Calculated properties

[rev-vdW-DF2] SiBrCl2 (P21/c, #14): volume per atom = 31.0 Å³/atom
[r2SCAN+DMFT at 600 K with a fixed double counting] TiMnPt2 (P4/mmm, #123): percentage of magnetic-ion-derived states at the poorer edge of the DMFT gap Eg, reported as 0 if Eg is zero or set by a wide band = 0.00 %, DMFT average long-lived local moment per Mn atom = 2.73 Bohr magnetons
[r2SCAN+rVV10] Cs2GeBr6 (Fm-3m, #225): formation energy per atom = -1.31 eV per atom
[evGW0] B20 RuGe (P213): theoretical bandgap energy = 0.32 eV [observed: band gap 0.15 eV (B20 cubic, ceramic, electrical resistivity)]
[r2SCAN+U] Fe11Ga13O32 (P-1): formation energy per atom = -1.91 eV per atom
[PBEsol] ZrB (R-3m): volume per atom = 13.6 Å³/atom
[r²SCAN] Ba3MoN4(100) slab (Pbca, #61): E_surf = 0.60 J m-2
[an optimally tuned hybrid (PBE-based, with a spin-orbit correction)] CuAu2NbTe4 (P-42m, #111): theoretical band gap indirectness (E_dir − Eg) from the optimally tuned hybrid = 0.50 eV